DFT results

At the HSE06 level, GeSi5C6 (P31m) (remark: doubtful: it includes the strain energy of another functional's geometry) shows a formation enthalpy of -0.20 eV per atom.
At the SevenNet-0 (machine-learned potential) level, AlB2N3 (I-4m2) shows a V/N of 7.4 Å³/atom.
According to HSE06, BaCd2O3 (Immm) has a computed band-gap energy of 1.56 eV.
According to MS2, InGaAl2As2Sb2 (P2, monoclinic) (remark: doubtful) has an electron effective mass m* of 0.15 m₀.
According to WC, wurtzite silicon carbide (+2.4% uniaxial deformation along [1-100], cell otherwise fixed) has a computed band-gap energy of 2.18 eV. When unstrained SiC (2H, P63mc) is measured, the band gap is 3.3 eV.
At the PET-OMAD-S (machine-learned potential) level, InAl5As3Sb3 (P3m1, trigonal) (-0.5% equibiaxial strain in (11-20)) shows a lowest zone-centre optic mode frequency (negative when imaginary) of 31.17 cm⁻¹.
At the optB88-vdW level, Hg3Sb2AsP3 (Cm, monoclinic) shows a V/N of 29.3 Å³/atom.
At the optB88-vdW level, Ru2TaNbN4 (P3m1, trigonal) (using the Ti2TaNbN4 cell parameters) shows a DOS within ~0.2 eV of EF of 0.517 states/eV per atom.
According to r²SCAN, CsRb2Na3P2 (R-3m) has a computed Eg^dir of 0.733 eV.
According to SCAN+rVV10, Al3InSb4 (P-43m, cubic) has an E_mix (ref. InSb and AlSb, both F-43m) of 5.553 meV/atom.
At the HSE06 level, YAg2In (I4/mmm, tetragonal) shows a DOS within ~0.4 eV of EF of 0.292 states/eV per atom.
At the LDA level, Mg3ZnO2S2 (Pmm2, orthorhombic) shows a highest zone-center phonon frequency of the computed cell of 621.9 cm⁻¹.
According to PBEsol, TiIr2Ga (I4/mmm, tetragonal) has a formation enthalpy of -0.79 eV per atom.
At the r²SCAN+D3(BJ) level, PdSe2Br6 (P-1, triclinic) shows a longest center-to-vertex distance in the Pd coordination polyhedron of 2.455 Å.
According to DD-r²SCANH+SOC, BaLaI5 (C2/c, monoclinic) has a computed band-gap energy of 3.79 eV.
According to r²SCAN, layered perovskite strontium pyroniobate (Cmc21, orthorhombic) has a V/N of 13.9 Å³/atom. As measured, Sr2Nb2O7 (Cmc21) has a volume of 13.58 Å³/atom (diffraction).
At the PET-OMat-S (machine-learned potential) level, K4H2ClBr (P2/m, monoclinic) shows a bulk modulus B0 of 13 GPa.
According to PBEsol, RbTlSb2S4 (C2, monoclinic) has a hole conductivity effective mass (directional harmonic mean) of 0.521 m₀.
According to rSCAN, Cd3SnS4 (P4/mmm) has a computed band-gap energy of 0.00 eV.
At the SevenNet-l3i5 (machine-learned potential) level, Rh3Cd2Sb (P-3m1, trigonal) (remark: doubtful: the cell is unstable against strain in DFT) shows a bulk modulus B0 of 158 GPa.
According to HSE06, Ca2Co3Zn (R-3m, rhombohedral) (remark: doubtful) has a lowest zone-centre optic mode frequency (negative when imaginary) of 92.43 cm⁻¹.
At the r²SCAN level, InGaAlP3 (P3m1, trigonal) (+1.5% biaxial strain in (0001), no Poisson relaxation) shows a ΔE vs. the undeformed cell of 5.770 meV/atom and an average in-plane stress (tensile positive) of 2.771 GPa.
According to HSE06, CdIn2Se2Te2 (C2, monoclinic) has a computed band-gap energy of 1.55 eV.
According to PBEsol, MgZrF6 (Fm-3m) (remark: without LO-TO splitting) has an ω_max(Γ) of 646 cm⁻¹.